Sn3Pd in Cmce by GGA-PBEsol => cell volume per atom 22.4 Å^3/atom; vs experiment: volume 22.45 Å³/atom (diffraction)
Ag2BaF4 in Pnma by r²SCAN => cell volume per atom 16.1 Å^3/atom
MgZnSeS in R3m by r²SCAN => cell volume per atom 22.7 Å^3/atom
SbAsTe3 in C2/m by r2SCAN+rVV10 => cell volume per atom 31.1 Å^3/atom
perovskite CoYbO3 by r²SCAN => cell volume per atom 10.0 Å^3/atom; vs experiment: volume 10.06 Å³/atom (diffraction)
V8C7 in P4_332 by LDA => cell volume per atom 9.1 Å^3/atom
NdAg3Te3 in R-3 by r2SCAN+rVV10 => cell volume per atom 27.9 Å^3/atom
Sc3Te in Cmcm by r2SCAN+rVV10 => cell volume per atom 23.5 Å^3/atom